crystal & space group & system & method & remark & result & experiment \\
\hline
TiTaAl2 & Amm2, No. 38 & - & optB88-vdW & doubtful: it includes the strain energy of another functional's geometry & E_form -0.32 eV/atom & - \\
Gd4Ni13C4 & Cmmm & - & PBE+U & - & magnetic moment per atom 1.33 μ_B/atom & - \\
YNb3C3 & P-6m2, No. 187 & +3% biaxial strain in the (0001) plane & PBE & - & out-of-plane strain ε⊥ for the (0001) orientation -4.883 % & - \\
Sc2InGaO6 & P-6m2 & - & SCAN & doubtful: it includes the strain energy of another functional's geometry & E_form -2.86 eV/atom & - \\
BC8 elemental silicon & - & - & Tersoff (force field) & - & volume 18.3 Å^3/atom & volume = 18.26 Å³/atom (diffraction) \\
ordered TiCoGe0.5Si0.5 & P-6, No. 174 & +1.5% uniaxial strain along [0001] & r²SCAN & - & volume 13.2 Å^3/atom & - \\
ordered CdSe0.5Te0.5 & P3m1, No. 156 & - & PBE & - & E_form -0.52 eV/atom & - \\
SnSi2CGe2 & P3m1, No. 156 & +1% biaxial strain in the (0001) plane & PET-MAD-S 1.6+D3(BJ) (machine-learned potential) & - & volume 19.5 Å^3/atom & - \\
MgB2H8 & P42nm, No. 102 & -1% biaxial strain in the (100) plane & r²SCAN & doubtful & hole effective mass mh* harmonically averaged over directions 1.998 m_0 & - \\
Li8TiO6 & R-3 & - & LDA & - & volume 8.0 Å^3/atom & - \\
potassium chromium disulfide & R-3m, No. 166 & on the lattice of KTiS2 & WC & - & largest on-site spin moment 2.805 μ_B & unstrained KCrS2 (R-3m): ordered moment = 3.04 μB (for Cr, powder neutron diffraction) \\
ordered InSbSe1.5Te1.5 & Cm, No. 8 & - & SevenNet-0+D3(BJ) (machine-learned potential) & - & lowest optical phonon frequency at Γ (imaginary shown as negative) 20.48 1/cm & - \\
HfSnO4 & P-4m2 & on the lattice of HfTiO4 & GW (G₀W₀@PBE) & - & theoretical lowest direct bandgap 3.655 eV & - \\
ZrTi3Si4 & Pmm2 & at 10 GPa & PBE & - & volume 14.4 Å^3/atom & - \\
ordered In0.5Al0.5Se & Cm, No. 8 & -2% uniaxial strain along [100] & PBE+D3(BJ) & - & theoretical band-gap energy 1.25 eV & - \\
Si2GeO6 & C222, No. 21 & -0.8% biaxial strain in the (001) plane & PBEsol & - & E_strained − E_unstrained 0.744 meV per atom; ⟨σ∥⟩ (tension positive) -0.926 GPa & - \\